Calculated properties

Task: estimate the PET-OMAD-S (machine-learned potential) result for AgTe6Ti3 (R-3, rhombohedral).
Answer: cell volume per atom 25.2 Å3/atom

Task: estimate the PBEsol result for MoV4 (R-3m, rhombohedral).
Answer: cell volume per atom 13.4 Å3/atom

Q: What does PBEsol give for zinc oxide (R3m, rhombohedral)?
A: The cell volume per atom is 11.8 Å3/atom.
In experiments on ZnO (P63mc), the volume is 11.90 Å³/atom (298 K, diffraction).

Task: estimate the r2SCAN result for AcCdOP (P4/nmm, tetragonal).
Answer: cell volume per atom 21.3 Å3/atom

Task: estimate the PET-OMAD-S (machine-learned potential) result for Y2Te3 (Fddd).
Answer: cell volume per atom 33.2 Å3/atom

Q: What does PET-MAD-S 1.6 (machine-learned potential) give for AuCa3Ge2In3 (P-62m, hexagonal)?
A: The cell volume per atom is 23.5 Å3/atom.

Task: estimate the SevenNet-l3i5 (machine-learned potential) result for MgZnGeSi2O8 (Cm).
Answer: cell volume per atom 11.1 Å3/atom

Q: What does SevenNet-l3i5 (machine-learned potential) give for AuNiSn2 (Pmmn, orthorhombic)?
A: The cell volume per atom is 20.7 Å3/atom.

Task: estimate the PBEsol result for Co3La8Pd (R-3m, rhombohedral).
Answer: cell volume per atom 28.4 Å3/atom

Task: estimate the PET-MAD-S 1.6 (machine-learned potential) result for PtCuBi2 (P-3m1).
Answer: cell volume per atom 22.2 Å3/atom

Q: What does r2SCAN give for CrNi2Rh (P4/mmm, tetragonal) (remark: doubtful)?
A: The cell volume per atom is 12.0 Å3/atom.

Task: estimate the r2SCAN result for AlCuPtZr (F-43m, cubic).
Answer: cell volume per atom 15.9 Å3/atom

Task: estimate the PBEsol result for AgAu2Sn4 (R-3m, rhombohedral).
Answer: cell volume per atom 23.5 Å3/atom

Q: What does PBEsol give for Ga2GeLaPt (Fmm2, orthorhombic)?
A: The cell volume per atom is 19.8 Å3/atom.

Q: What does HSE06 give for K3NaNb4O12 (Im-3m, cubic)?
A: The cell volume per atom is 12.5 Å3/atom.

Task: estimate the r2SCAN result for Co2Fe3 (P4/mmm, tetragonal).
Answer: cell volume per atom 11.5 Å3/atom

Q: What does PBEsol give for BaSr3La2O6 (C2)?
A: The cell volume per atom is 17.2 Å3/atom.

Task: estimate the PBEsol result for AsGa4NPSb (C2, monoclinic).
Answer: cell volume per atom 19.6 Å3/atom

Task: estimate the r2SCAN+SOC result for La2AgCu (P4/mmm).
Answer: cell volume per atom 25.9 Å3/atom

Q: What does r2SCAN give for Ir2Mg2Si (P4/mbm, tetragonal)?
A: The cell volume per atom is 16.2 Å3/atom.

Q: What does PBEsol give for Ge4N4OS (Cm, monoclinic)?
A: The cell volume per atom is 14.6 Å3/atom.

Q: What does HSE06+D3 give for BrH3S (R3m, rhombohedral)?
A: The cell volume per atom is 15.8 Å3/atom.

Task: estimate the PBEsol result for FeNi3 (P6_3/mmc, hexagonal).
Answer: cell volume per atom 10.6 Å3/atom
In experiments on FeNi3 (Pm-3m), the volume is 11.14 Å³/atom (diffraction).

Task: estimate the r2SCAN result for Pb4Hg4Se7S (P3m1).
Answer: cell volume per atom 29.7 Å3/atom

Task: estimate the HSE06 result for CdRaSb2Sr (Cmc2_1, orthorhombic).
Answer: cell volume per atom 36.8 Å3/atom

Q: What does CHGNet 0.3.0 (machine-learned potential) give for PbRhSn (Ima2, orthorhombic)?
A: The cell volume per atom is 21.8 Å3/atom.

Task: estimate the HSE06+D3(BJ) result for SSb2Te2 (P2/m, monoclinic).
Answer: cell volume per atom 28.0 Å3/atom

Task: estimate the vdW-DF3-opt1 result for F3Li2MoNaO3 (R3, rhombohedral).
Answer: cell volume per atom 11.1 Å3/atom

Q: What does r2SCAN give for AsBa3Be3H3P2 (R3, rhombohedral)?
A: The cell volume per atom is 17.8 Å3/atom.

Task: estimate the PET-OMAD-S (machine-learned potential) result for InTi3 (P4/mmm, tetragonal) (remark: doubtful: it relaxed to a cell whose proportions differ from the given one's by over 8%).
Answer: cell volume per atom 17.6 Å3/atom

Q: What does vdW-DF-cx give for Pb2SnTe4Zn (P4/mmm, tetragonal)?
A: The cell volume per atom is 31.5 Å3/atom.

Q: What does r2SCAN+D3(BJ) give for Nb2S8SnTi (Cm, monoclinic)?
A: The cell volume per atom is 20.2 Å3/atom.